Computed values

crystal & space group & system & measured & theory & remark & result \\
\hline
Sr2Ru2Ga3 & C2/m, #12 & - & - & r2SCAN & - & colour CIELAB (L*) 75; colour CIELAB (a*) 2; colour CIELAB (b*) 8; colour CIELAB (C*) 9 \\
NiMn2Te2 & Ibam, #72 & - & - & r²SCAN+rVV10 shifted to the HSE06 gap & - & calculated onset above band gap 0.46 eV; onset of direct absorption at 10 per μm 1.72 eV; direct absorption at 589 nm 33 per μm; efficiency of an ideal solar cell 0.5 μm thick by direct absorption 15.9 % \\
Sr3LaPt8 & R3m, #160 & - & - & r2SCAN & - & field gradient Vzz (La) 0.43 ×10²¹ V/m²; field gradient's asymmetry (La) 0.00; quadrupole coupling size (La) 2.12 MHz; highest NQR line (La) 0.454 MHz \\
C14H22Cd2N6O12 & P-1, #2 & - & - & r²SCAN+rVV10 & - & mean electron mass 29.00 electron masses \\
Ag2CdSnSe4 & Pm, #6 & Sn-119 Moessbauer spectrometry & - & r²SCAN+rVV10 & - & isomer shift against CaSnO3 or SnO2 (Sn) 1.79 mm/s; quadrupole splitting (Sn) 0.84 mm/s; field gradient Vzz (Sn) -9.78 ×10²¹ V/m²; field gradient's asymmetry (Sn) 0.49 \\
C8H8N2Na2O14U & P-1 & - & - & r²SCAN+U shifted to the HSE06 gap & - & refractive index at long wavelengths 1.73; electronic permittivity 2.99; refractive index at 589 nm 1.77; birefringence at long wavelengths 0.258; birefringence at 589 nm 0.296; Abbe number 23 \\
Bi14PdBr16 & P-1, #2 & - & - & HSE06 & - & calculated least direct gap 1.55 eV; calculated band gap with spin-orbit coupling 1.13 eV; calculated least direct gap with spin-orbit coupling 1.14 eV \\
U2Am3O10 & C2/m, #12 & - & - & HSE06 & - & sizes of the largest moments within atomic spheres (Am) 5.42 μB; sizes of the largest moments within atomic spheres (U) 0.74 μB \\
Y4Pd3Zn & Pmm2 & - & - & r2SCAN & - & permittivity at 633 nm (ε1) -4.1; permittivity at 633 nm (ε2) 14 \\
MnTa2(P2O7)3 & P21/c & - & - & r²SCAN+U & - & site moments (Mn) 4.25 μB \\
CaNi6Ga4 & P-6m2, #187 & - & - & r2SCAN & - & absorption of a small sphere in water (400 to 700 nm) 21 μm²/μm³; absorption of a small sphere in water (700 to 1350 nm) 4.7 μm²/μm³ \\
C5H3AgBrNO3S & C2/c, #15 & - & - & r²SCAN with spin–orbit coupling & - & valence spin splitting 0.00 meV; valence spin splitting coefficient α 0.00 eV Å; conduction spin splitting 0.00 meV; conduction spin splitting coefficient α 0.00 eV Å \\
Sr2Cu3Ga4Al & P-4m2, #115 & - & - & r2SCAN & - & nearest neighbours (Cu–Ga) 2.51 Å; nearest neighbours (Ga–Al) 2.57 Å; nearest neighbours (Sr–Ga) 3.25 Å \\
GeTe (germanium monotelluride) & Pmmn, #59 & - & GeTe (Fm-3m): volume = 27.16 Å³/atom (diffraction) & r²SCAN+rVV10 & - & volume 27 Å³ per atom \\
Y7Ni3 & P63mc & - & - & r2SCAN & metallic, and in good metals electrons carry most of the heat & bulk over shear modulus 3.31; longitudinal sound speed 3.84 km/s; transverse sound speed 1.78 km/s; mean sound speed 2.01 km/s; Debye temperature 203 K; minimum lattice thermal conductivity 0.48 W/(m K) \\
Mg7Ni2Cu2 & C2/m, #12 & - & - & r2SCAN & - & unscreened plasma energy of free electrons 5.01 eV; least unscreened plasma energy over polarisations 3.95 eV; lowest plasmon 11.73 eV; plasmonic quality −ε1/ε2 at 633 nm 0.76; sunlight absorbed by an opaque piece 27 %; daylight through a 10 nm film 22 % \\